DFT results

| crystal | space group | case | experiment | functional | remark | result |
|---|---|---|---|---|---|---|
| LaGaF6 | #148 | - | - | HSE06+BSE | doubtful | binding energy E_b of the lowest-energy direct exciton 2.997 eV; E_X (lowest bright state) 6.329 eV; n_BSE(589 nm) 1.466 |
| Sc2S2O6ClF | #6 | - | - | DFT-PBEsol | doubtful | conduction-band effective mass 1.87 m₀ |
| Al5P2As2Sb | R3m | at 3 GPa | - | PBE0 | - | mean atomic volume 22.2 Å^3/atom |
| HfNbSe4 | #10 | - | - | HSE06+D3(BJ) | - | electronic density of states near the Fermi level (within about 0.2 eV) 0.321 states/eV per atom |
| Zn2Sn2AsBi3 | C2 | - | - | DFT-r2SCAN | - | electronic density of states near the Fermi level (within about 0.4 eV) 0.076 states/eV per atom; max. Γ phonon freq. (computed cell) 224.2 cm⁻¹ |
| In4GaAsSb4 | #44 | - | - | DFT-r2SCAN | without LO-TO splitting | maximum zone-center phonon frequency (no LO-TO splitting) 209 cm⁻¹ |
| Mg2Cd2ZnSe5 | #44 | - | - | PET-MAD-S 1.6 (machine-learned potential) | - | bulk modulus B_0 50 GPa |
| HfV3S6 | #148 | - | - | DFT (LDA) | doubtful: it includes the strain energy of another functional's geometry | formation energy per atom -1.07 eV/atom |
| ScAg5 | #189 | - | - | DFT-r2SCAN | - | electron-phonon resistivity at 300 K 16.2 μΩ·cm |
| CuV2O6 | #2 | - | ordered moment = 0.72 μB (for Cu, assuming one of two possible magnetic structures, extrapolated to 0 K, by neutron diffraction, on a powder) | PBEsol+SOC | - | maximum local spin moment 0.543 μB; largest single-atom μ_orb (magnitude) 0.041 μB |
| AgRhS2 | #166 | - | - | MS2 | doubtful: it includes the strain energy of another functional's geometry | formation energy per atom -0.36 eV/atom |
| Nb2SeS3 | Cm | - | - | PET-MAD-S 1.6 (machine-learned potential) | doubtful: it includes the strain energy of another functional's geometry | formation energy per atom -1.17 eV/atom |
| ScAu4Sn | #216 | - | - | PET-MAD-S 1.6 (machine-learned potential) | - | mean atomic volume 19.8 Å^3/atom |
| Au3Zn2Al | #65 | - | - | DFT-HSE06 | - | lowest Γ-point phonon frequency excluding acoustic modes (imaginary reported as negative) 12.07 cm⁻¹ |
| zircon-type ScVO4 | I41/amd | - | optical gap = 3.49 eV (77 K, lowest band of the luminescence excitation spectrum) | DFT-PBEsol | - | theoretical bandgap energy 2.61 eV |
| Sc2Zr2FeRuCo2 | I4mm | -1.2% biaxial strain in the (001) plane | - | DFT-PBEsol | - | electronic density of states near the Fermi level (within about 0.2 eV) 0.443 states/eV per atom; E_strain 4.574 meV/atom; mean in-plane stress σ_∥ (positive = tensile) -3.973 GPa |
| Rb2Sb2STeSe2 | P1 | - | - | DFT (LDA) | - | mean atomic volume 34.1 Å^3/atom |
| alpha-Ga2O3 | R-3c | -1.2% biaxial strain in the (10-10) plane | Ga2O3 (R-3c): refractive index = 2.01 (film, 269 nm, at 633 nm, spectroscopic ellipsometry); unstrained Ga2O3 (α, corundum, R-3c): electronic permittivity = 3.69 | r2SCAN+D3(BJ)-ATM | - | mean high-frequency relative permittivity 3.974; long-wavelength index of refraction (isotropic average) 1.994 |
| Mn2AlB2 MAB phase | - | under uniaxial strain of +2% in the [100] direction, other dimensions fixed | - | PET-OMat-S (machine-learned potential) | - | lowest Γ-point phonon frequency excluding acoustic modes (imaginary reported as negative) 213.2 cm⁻¹ |
| Ba3SrCa2F6 | #12 | - | - | SG4 | - | formation energy per atom -2.82 eV/atom |
| Cu2ZnSnSe3S | Cm | - | - | DFT-HSE06 | - | formation energy per atom -0.54 eV/atom |
| TiCuIn | P63/mmc | - | - | HSEsol | without LO-TO splitting | maximum zone-center phonon frequency (no LO-TO splitting) 239 cm⁻¹ |
| Mg3La | #225 | - | - | HISS | - | electronic density of states near the Fermi level (within about 0.2 eV) 0.384 states/eV per atom; Fermi-surface average of v_F 7.294 10⁵ m/s |
| CoNi5 | #123 | [110] axis strained uniaxially by -1.6% | - | r2SCAN+rVV10 | - | net magnetic moment μ 0.93 μB/atom |